First-principles data

rVV10 run on triclinic C9H8INO2S in P-1, #2, P = 1.5 GPa finished: mean atomic volume = 10.9 A^3/atom; vs lab value: C9H8INO2S (P-1) at ambient pressure: volume = 12.69 Å³/atom (298 K, diffraction)
PET-OMat-S (machine-learned potential) run on FeNi7 in P-6m2 finished: mean atomic volume = 10.9 A^3/atom
GGA-PBEsol run on tetragonal RbZn4As3 in P4/mmm, #123, -0.5% equibiaxial strain in (001) finished: mean atomic volume = 21.7 A^3/atom; vs lab value: unstrained RbZn4As3 (P4/mmm): volume = 22.52 Å³/atom (200 K, diffraction)
GGA-PBEsol run on monoclinic FrAgSnCl2F4 in C2, #5 finished: mean atomic volume = 25.3 A^3/atom
r2SCAN+rVV10 run on trigonal Pb5CdS3Te3 in P3m1, #156 finished: mean atomic volume = 28.9 A^3/atom
PET-OMAD-S (machine-learned potential) run on rhombohedral Y6WO12 in R-3, #148, P = 4 GPa finished: mean atomic volume = 12.9 A^3/atom; vs lab value: Y6WO12 (R-3) at ambient pressure: volume = 13.45 Å³/atom (diffraction)
MACE-MPA-0 (machine-learned potential) run on rhombohedral ScGaMgO4 in R3m, #160 finished: mean atomic volume = 11.6 A^3/atom
GGA-PBEsol run on orthorhombic NbNiGe in Pnma, #62, -1% equibiaxial strain in (001) finished: mean atomic volume = 13.8 A^3/atom
GGA-PBEsol run on tetragonal RhNi3Cu4 in I4/mmm, #139, P = 15 GPa finished: mean atomic volume = 10.6 A^3/atom
PET-OMat-S (machine-learned potential) run on tetragonal Re3Pt12Cu in P4/mmm, #123 finished: mean atomic volume = 15.3 A^3/atom
HSE06 run on orthorhombic FeSc2Si2 in Immm, #71 finished: mean atomic volume = 15.8 A^3/atom
r²SCAN run on orthorhombic BaSrHfS4 in Cmcm, #63 finished: mean atomic volume = 26.7 A^3/atom
r²SCAN run on monoclinic MnAu3Cu in C2/c, #15 finished: mean atomic volume = 15.9 A^3/atom
EAM (force field) run on tetragonal W4Ni in I4/m, #87 finished: mean atomic volume = 15.2 A^3/atom
GGA-PBEsol run on Pt4CuAl3 in P2/m finished: mean atomic volume = 14.0 A^3/atom
r2SCAN-L run on ZnBiNO in P4/nmm, at 12 GPa finished: mean atomic volume = 12.7 A^3/atom
SevenNet-l3i5 (machine-learned potential) run on tetragonal MgZn2Se3 in I-4m2, #119 finished: mean atomic volume = 24.8 A^3/atom
PET-OMat-S (machine-learned potential) run on tetragonal Ba2Ir4In3Ga in P-4m2, #115 finished: mean atomic volume = 23.5 A^3/atom
MACE-MPA-0 (machine-learned potential) run on tetragonal YScTa2O8 in I-4, #82 finished: mean atomic volume = 12.1 A^3/atom
r²SCAN run on orthorhombic BeHg3SeTe3 in Amm2, #38, P = 1 GPa finished: mean atomic volume = 29.9 A^3/atom
PBEsol+SOC run on tetragonal ThPb in I41/amd, #141 finished: mean atomic volume = 29.3 A^3/atom; vs lab value: volume = 29.15 Å³/atom (diffraction)
PET-OMat-S (machine-learned potential) run on tetragonal Mn3Co4 in I4/mmm, #139 finished: mean atomic volume = 11.6 A^3/atom
r²SCAN run on HfTi2N in Cmmm finished: mean atomic volume = 14.8 A^3/atom
LDA run on tetragonal AgCuCdSiTe4 in I-4, #82 finished: mean atomic volume = 28.1 A^3/atom
GFN1-xTB (tight binding) run on tetragonal Sn5Si3 in P-4m2, #115 finished: mean atomic volume = 28.8 A^3/atom
GGA-PBEsol run on HfVMo2N4 in P3m1, -0.5% biaxial strain in the (0001) plane finished: mean atomic volume = 9.8 A^3/atom
GGA-PBEsol run on rhombohedral In2Ga5PSb6 in R3m, #160 finished: mean atomic volume = 29.0 A^3/atom
r²SCAN run on cubic tantalum monophosphide in Fm-3m, #225 finished: mean atomic volume = 16.1 A^3/atom
PET-OMat-S (machine-learned potential) run on monoclinic MoPd3Ni in C2/c, #15 finished: mean atomic volume = 14.3 A^3/atom
r²SCAN run on K2Au2HfTe4 in C222 finished: mean atomic volume = 32.4 A^3/atom
r2SCAN+D3(BJ) run on hexagonal titanium(IV) sulfide in P63/mmc, #194 finished: mean atomic volume = 19.2 A^3/atom; vs lab value: TiS2 (C2/m): volume = 39.12 Å³/atom (diffraction)
HSE06 run on hexagonal La6InSn2 in P-62m, #189 finished: mean atomic volume = 33.9 A^3/atom